Task: estimate the DFT (PBE) result for MgZn3S2Se2 (space group P3m1).
Answer: calculated maximum gap around the Fermi energy 1.597 eV and calculated E_gap (HOMO-LUMO) 1.597 eV

Task: estimate the PBE0 result for substitutional Ge on the C site (site 2 of 2) in SnC3O8 (space group C2, no. 5) (substituted fraction x = 1/6).
Answer: calculated maximum gap around the Fermi energy 5.402 eV and calculated E_gap (HOMO-LUMO) 5.402 eV

Q: What does HSE06 hybrid DFT give for ScInGa2O6 (scandium indium gallium oxide) (space group P-3m1, no. 164)?
A: The calculated maximum gap around the Fermi energy is 3.831 eV and the calculated E_gap (HOMO-LUMO) is 3.831 eV.

Q: What does DFT (PBEsol) give for substitutional N on the O site (site 4 of 4) in magnesium tantalate (space group Pmn21, no. 31) (substituted fraction x = 1/24)?
A: The calculated maximum gap around the Fermi energy is 1.862 eV and the calculated E_gap (HOMO-LUMO) is 0.511 eV.
In the lab, MgTa2O6 (P42/mnm) shows an optical gap of 4.28 eV (at an unstated temperature, from the absorption edge in transmission, on a single crystal).

Q: What does PW91 give for substitutional B on the Si site (site 3 of 3) in ordered Ge0.625Si0.375 (space group Cm, no. 8) (substituted fraction x = 1/12)?
A: The calculated maximum gap around the Fermi energy is 0.456 eV and the calculated E_gap (HOMO-LUMO) is 0.000 eV.

Q: What does PBE0@PBE give for Mo substituting for Nb (site 2 of 2) in LaYNb2O8 (space group C2) (1 in 4)?
A: The calculated maximum gap around the Fermi energy is 2.760 eV, the calculated E_gap (HOMO-LUMO) is 2.402 eV, the net spin magnetisation per cell is 1 μ_B and the largest local spin magnetic moment μ_spin is 0.724 μ_B.

Task: estimate the DFT (PBE) result for substitutional Bi on the Hf site in cubic perovskite strontium hafnate (substituted fraction x = 1/8).
Answer: calculated maximum gap around the Fermi energy 1.096 eV and calculated E_gap (HOMO-LUMO) 0.000 eV
In the lab, undoped SrHfO3 (cubic perovskite, Pm-3m) shows a band gap of 6.1 eV.

Q: What does WC give for ordered Hg0.5Zn0.5S (space group P63mc, no. 186)?
A: The calculated maximum gap around the Fermi energy is 0.490 eV and the calculated E_gap (HOMO-LUMO) is 0.490 eV.

Q: What does optB88-vdW give for substitutional Te on the S site in WSSe (space group R3m, no. 160) (substituted fraction x = 1/12)?
A: The calculated maximum gap around the Fermi energy is 0.871 eV and the calculated E_gap (HOMO-LUMO) is 0.871 eV.
Experimentally, WSSe (R3m) has an optical gap of 1.84 eV (film, 1 layer, photoluminescence band centre).

Task: estimate the LAK result for In3Ga2AlP6 (indium gallium aluminum phosphide) (space group P3m1, no. 156).
Answer: calculated maximum gap around the Fermi energy 1.662 eV and calculated E_gap (HOMO-LUMO) 1.662 eV

Task: estimate the PBE+D3(BJ) result for substitutional As on the S site in Al2CS (space group R3m, no. 160) (25% As-doped).
Answer: calculated maximum gap around the Fermi energy 0.947 eV and calculated E_gap (HOMO-LUMO) 0.000 eV

Q: What does DFT (PBEsol) give for neutral antisite Si on the Ge sublattice (site 5 of 5) in ordered Si0.5Ge2.5N4 (space group Pm, no. 6) (28 atoms/cell)?
A: The calculated maximum gap around the Fermi energy is 2.579 eV and the calculated E_gap (HOMO-LUMO) is 2.579 eV.

Q: What does HSE06 hybrid DFT give for substitutional F on the O site (site 1 of 2) in ScAl3O6 (scandium aluminum oxide) (space group R3, no. 146) (substituted fraction x = 1/24)?
A: The calculated maximum gap around the Fermi energy is 6.569 eV, the calculated E_gap (HOMO-LUMO) is 0.029 eV, the net spin magnetisation per cell is 0.999 μ_B and the largest local spin magnetic moment μ_spin is 0.351 μ_B.

Task: estimate the DFT (PBEsol) result for substitutional Li on the Cd site in pyrochlore cadmium pyrotantalate (substituted fraction x = 1/8).
Answer: calculated maximum gap around the Fermi energy 2.165 eV and calculated E_gap (HOMO-LUMO) 0.000 eV
When undoped Cd2Ta2O7 (Fd-3m) is measured, the band gap is 3.35 eV.

Q: What does HSE06+D4 give for Na6AuCuO4 (sodium gold copper oxide) (space group Cmmm, no. 65)?
A: The calculated maximum gap around the Fermi energy is 2.967 eV and the calculated E_gap (HOMO-LUMO) is 2.967 eV.

Task: estimate the HSE03 result for Y2AlN3 (space group R3).
Answer: calculated maximum gap around the Fermi energy 3.412 eV and calculated E_gap (HOMO-LUMO) 3.412 eV

Task: estimate the DFT-LDA result for neutral interstitial H in spinel cadmium indate (28 atoms/cell).
Answer: calculated maximum gap around the Fermi energy 0.730 eV and calculated E_gap (HOMO-LUMO) 0.000 eV

Q: What does r2SCAN meta-GGA give for a neutral In-on-Tl antisite in tetragonal TlInTe2 (space group I4/mcm) (32-atom cell)?
A: The calculated maximum gap around the Fermi energy is 0.801 eV and the calculated E_gap (HOMO-LUMO) is 0.801 eV.
When undoped TlInTe2 (I4/mcm) is measured, the band gap is 0.86 eV (indirect).

Q: What does GFN1-xTB (tight binding) give for As substituting for Ge in zinc-blende SiGe (space group F-43m) (1 in 16)?
A: The calculated maximum gap around the Fermi energy is 0.366 eV and the calculated E_gap (HOMO-LUMO) is 0.000 eV.
Measurements on Si0.5Ge0.5 (alloy, amorphous) find an optical gap of 1.45 eV (film, hydrogenated a-Si,Ge:H, about 50 at.% Ge, glow discharge, Tauc plot).

Task: estimate the rev-vdW-DF2 result for Mg2CdSnO4 (magnesium cadmium tin oxide) (space group Pm, no. 6).
Answer: calculated maximum gap around the Fermi energy 0.562 eV and calculated E_gap (HOMO-LUMO) 0.562 eV

Q: What does PBE+D3(BJ) give for Al2SeS (space group P-6m2)?
A: The calculated maximum gap around the Fermi energy is 1.274 eV and the calculated E_gap (HOMO-LUMO) is 1.274 eV.

Q: What does HSE06@PBE give for K2NbBiO6 (space group Fm-3m) (remark: doubtful)?
A: The calculated maximum gap around the Fermi energy is 1.779 eV.

Q: What does HSE06@PBE give for a neutral O vacancy (site 3 of 4) in MgSiAs2O8 (space group Amm2, no. 38) (24 atoms/cell)?
A: The calculated maximum gap around the Fermi energy is 3.970 eV and the calculated E_gap (HOMO-LUMO) is 3.970 eV.

Q: What does DFT (PBEsol) give for substitutional S on the F site in rock salt rubidium fluoride (space group Fm-3m, no. 225) (substituted fraction x = 1/16)?
A: The calculated maximum gap around the Fermi energy is 3.907 eV and the calculated E_gap (HOMO-LUMO) is 0.000 eV.
When undoped RbF (Fm-3m) is measured, the band gap is 10.3 eV.